K3Tb(PO4)2 (P21/m): theory against experiment

Volume. Calculations give 13.87 Å³/atom with r2SCAN meta-GGA. Experiment gives 14.01 Å³/atom (293 K, diffraction).